Calculated properties

Within GGA-PBE, Li2MnGe (space group Fm-3m) is found to have a largest atomic moment of 3.88 μB, a magnetisation of 0.86 T, a size of the spin polarisation at Fermi level of 35 % and a lead of parallel spins over the best other order of 0.0 meV per magnetic atom. Within r²SCAN, MnCr$_4$GeSe$_8$ (space group F$\bar{4}$3m) is found to have a largest atomic moment of 4.27 μB, a magnetisation of 0.64 T and a lead of parallel spins over the best other order of 21.1 meV per magnetic atom. Within r²SCAN, RbCuF$_4$ (space group P$\bar{6}$2m) is found to have a largest atomic moment of 1.12 μB, a magnetisation of 0.00 T and a lead of parallel spins over the best other order of -215 meV per magnetic atom. Within r2SCAN+U, K$_{13}$Fe$_4$O$_{17}$ (space group P$\bar{1}$) (remark: the magnetic order is undecided) is found to have a largest atomic moment of 2.34 μB, a magnetisation of 0.21 T and a lead of parallel spins over the best other order of 1 meV per magnetic atom. VSbO4 (space group I41md) was studied in r2SCAN+U, where its largest atomic moment equals 1.53 μB, its magnetisation equals 0.35 T and its lead of parallel spins over the best other order equals 2 meV per magnetic atom. Within r²SCAN, Cr$_2$S$_2$Cl (space group Pnma) is found to have a largest atomic moment of 3.35 μB, a magnetisation of 0.00 T and a lead of parallel spins over the best other order of -6 meV per magnetic atom. NiMn$_2$S$_3$ (space group P6$_3$22) was studied in r2SCAN+rVV10, where its largest atomic moment equals 4.20 μB, its magnetisation equals 0.00 T and its lead of parallel spins over the best other order equals -67 meV per magnetic atom. Within r2SCAN+U, Sr$_2$FeRuO$_6$ (space group C2/m) is found to have a largest atomic moment of 3.92 μB, a magnetisation of 0.00 T and a lead of parallel spins over the best other order of -68 meV per magnetic atom. Within r²SCAN, FeCr2N4 (space group Fd-3m) is found to have a largest atomic moment of 3.09 μB, a magnetisation of 1.35 T, a size of the spin polarisation at Fermi level of 88 % and a lead of parallel spins over the best other order of 23 meV per magnetic atom. Within r²SCAN, WPO$_4$ (space group Amm2) is found to have a largest atomic moment of 0.85 μB, a magnetisation of 0.00 T and a lead of parallel spins over the best other order of -83 meV per magnetic atom. SrLaFe$_2$O$_6$ (space group R$\bar{3}$) was studied in r2SCAN+U, where its largest atomic moment equals 3.89 μB, its magnetisation equals 0.40 T, its size of the spin polarisation at Fermi level equals 100 % and its lead of parallel spins over the best other order equals -49 meV per magnetic atom. NiSeCl (space group Pmmn) was studied in r2SCAN+rVV10, where its largest atomic moment equals 0.52 μB, its magnetisation equals 0.00 T, its size of the spin polarisation at Fermi level equals 0.0 % and its lead of parallel spins over the best other order equals -19 meV per magnetic atom. NaEuO$_2$ (space group I4$_1$/amd) was studied in r²SCAN, where its largest atomic moment equals 5.96 μB and its magnetisation equals 1.21 T. LaGdI$_5$Br (space group P1) was studied in r²SCAN (remark: the magnetic order is undecided), where its largest atomic moment equals 6.98 μB, its magnetisation equals 0.21 T and its lead of parallel spins over the best other order equals 0.0 meV per magnetic atom. Within r2SCAN+U, Sr2YFe3O8 (space group P4/mmm) is found to have a largest atomic moment of 3.83 μB, a magnetisation of 0.00 T and a lead of parallel spins over the best other order of -279 meV per magnetic atom. Within r2SCAN+rVV10, Ni$_2$SeBr$_2$ (space group P$\bar{3}$m1) is found to have a largest atomic moment of 1.34 μB, a magnetisation of 0.00 T and a lead of parallel spins over the best other order of -233.1 meV per magnetic atom. Na$_2$CrF$_4$ (space group P2$_1$/c) was studied in GGA-PBE, where its largest atomic moment equals 2.99 μB, its magnetisation equals 0.00 T and its lead of parallel spins over the best other order equals -15 meV per magnetic atom. U$_3$Pt$_3$Sn$_4$ (space group I$\bar{4}$3d) was studied in GGA-PBE, where its largest atomic moment equals 1.93 μB, its magnetisation equals 0.10 T, its size of the spin polarisation at Fermi level equals 45 % and its lead of parallel spins over the best other order equals -83 meV per magnetic atom. TiTaH (space group P2) was studied in r²SCAN, where its largest atomic moment equals 0.22 μB, its magnetisation equals 0.13 T, its size of the spin polarisation at Fermi level equals 5 % and its lead of parallel spins over the best other order equals 1 meV per magnetic atom. LuUAs$_2$ (space group R$\bar{3}$m) was studied in r²SCAN, where its largest atomic moment equals 2.38 μB, its magnetisation equals 0.00 T, its size of the spin polarisation at Fermi level equals 0.0 % and its lead of parallel spins over the best other order equals -15 meV per magnetic atom. Within r²SCAN, KCr$_3$V$_2$S$_8$ (space group C2/m) (remark: the magnetic order is undecided) is found to have a largest atomic moment of 2.76 μB, a magnetisation of 0.31 T, a size of the spin polarisation at Fermi level of 100 % and a lead of parallel spins over the best other order of -21 meV per magnetic atom. Within r2SCAN+U+rVV10, LiCoWCl$_6$ (space group P321) is found to have a largest atomic moment of 2.65 μB, a magnetisation of 0.00 T and a lead of parallel spins over the best other order of -84 meV per magnetic atom. Within r2SCAN+rVV10, Eu$_3$In$_2$P$_4$ (space group Pnnm) is found to have a largest atomic moment of 6.80 μB, a magnetisation of 1.10 T, a size of the spin polarisation at Fermi level of 71 % and a lead of parallel spins over the best other order of 11 meV per magnetic atom. NiZrTa2O8 (space group P2) was studied in GGA-PBE, where its largest atomic moment equals 1.57 μB, its magnetisation equals 0.00 T and its lead of parallel spins over the best other order equals -6 meV per magnetic atom. Within r2SCAN+rVV10, SrN (space group C2/m) is found to have a largest atomic moment of 0.24 μB, a magnetisation of 0.00 T and a lead of parallel spins over the best other order of -66 meV per magnetic atom. TlPdSb$_2$O$_8$ (space group P$\bar{1}$) was studied in r²SCAN, where its largest atomic moment equals 0.56 μB, its magnetisation equals 0.00 T and its lead of parallel spins over the best other order equals -10.1 meV per magnetic atom. Gd$_3$Cu$_3$Sb$_4$ (space group I$\bar{4}$3d) was studied in r²SCAN, where its largest atomic moment equals 7.06 μB, its magnetisation equals 0.37 T and its lead of parallel spins over the best other order equals -8 meV per magnetic atom. cubic perovskite AgNiF$_3$ was studied in r2SCAN+rVV10, where its largest atomic moment equals 1.67 μB, its magnetisation equals 0.00 T and its lead of parallel spins over the best other order equals -131 meV per magnetic atom. Within r²SCAN, Rb2CoMn2S4 (space group C222) is found to have a largest atomic moment of 3.97 μB and a magnetisation of 0.00 T. Fe3GeO6 (space group C2) was studied in r2SCAN+U, where its largest atomic moment equals 3.92 μB, its magnetisation equals 0.96 T, its size of the spin polarisation at Fermi level equals 100 % and its lead of parallel spins over the best other order equals -110 meV per magnetic atom. kagome Fe$_3$Sn$_2$ was studied in r²SCAN, where its largest atomic moment equals 2.63 μB, its magnetisation equals 1.04 T, its size of the spin polarisation at Fermi level equals 23 % and its lead of parallel spins over the best other order equals 10 meV per magnetic atom. Experiment gives it an ordered moment of 2.1 μB (single crystal, for Fe, 5 K, saturation magnetization per Fe) and a net moment of 1.18 μB/atom (roughly, at 5 K). Within r²SCAN, CaFeSiB$_3$ (space group I4/mmm) is found to have a largest atomic moment of 2.58 μB, a magnetisation of 0.00 T, a size of the spin polarisation at Fermi level of 0.0 % and a lead of parallel spins over the best other order of -34 meV per magnetic atom.